Calculations on molybdic oxide (MoO3) in Cmcm (under uniaxial strain of -0.5% in the [010] direction) with rev-vdW-DF2 (remark: doubtful: the gap is so narrow that the bands may be crossed or inverted) yield a calculated minimum direct energy gap of 0.898 eV. Experiment gives MoO3 (orthorhombic alpha-MoO3, Pnma) a smallest direct gap of 3.2 eV (nanostructure, diffuse reflectance spectroscopy).
With M06-SX, we obtain for Cu2CrSe4 in P-42m a calculated minimum direct energy gap of 1.129 eV.
With DFT-HSE06, we obtain for K2SiAsP in Ima2 (under uniaxial strain of -1.6% in the [001] direction) a calculated minimum direct energy gap of 2.357 eV, a strain energy per atom of 0.734 meV per atom and an axial stress under uniaxial loading (tensile positive) of -0.501 GPa.
Calculations on Cd3ZnSSe3 in P3m1 (under uniaxial strain of +0.75% in the [1-100] direction) with OFR2 yield a calculated minimum direct energy gap of 0.702 eV.
Calculations on AlPSnS in P3m1 with DD-RSH-CAM yield a calculated minimum direct energy gap of 1.871 eV.
Calculations on Pb4Hg2SeTe5 in Cm with M08-HX yield a calculated minimum direct energy gap of 3.428 eV.
Calculations on Li3ScAs2 in P-3m1 with DFT-r2SCAN (remark: doubtful: the gap is so narrow that the bands may be crossed or inverted) yield a calculated minimum direct energy gap of 0.901 eV.
Calculations on CuNCO in P21/m (+1.5% biaxial strain in the (001) plane, other dimensions held) with GW (G0W0@HSE06) yield a calculated minimum direct energy gap of 5.373 eV.
Calculations on ilmenite-type zinc tin trioxide in R-3 ([11-20], [0001] shear strain component = +1.5%) with DFT-HSE06 yield a calculated minimum direct energy gap of 3.362 eV and a median energy of optical transitions of 10.54 eV. When unstrained ZnSnO3 (R-3) is measured, the optical gap is 3.7 eV (at an unstated temperature, by optical absorption).
With DFT-HSE06, we obtain for AgAlSe2 in P42/m a calculated minimum direct energy gap of 3.708 eV, a Hill-averaged shear modulus GH of 4.25 GPa, a Hill-averaged Young's modulus of 10.43 GPa, an elastic constant C11 of 12.48 GPa, an elastic constant C12 of -2.24 GPa and an elastic constant C13 of 1.90 GPa. When AgAlSe2 (I-42d) is measured, the band gap is 2.5 eV.
Calculations on ScBr2I in C2/m (+2.4% biaxial strain parallel to (001), zero out-of-plane strain) with HSE06+D3 yield a calculated minimum direct energy gap of 3.953 eV, a reciprocal of the direction-averaged inverse hole effective mass of 0.892 m₀, a strain energy per atom of 5.104 meV per atom and an average in-plane stress (tensile positive) of 0.988 GPa.
Calculations on PbGe3SSe3 in Cm (under uniaxial strain of -1.5% in the [010] direction) with r²SCAN+rVV10 yield a calculated minimum direct energy gap of 0.556 eV.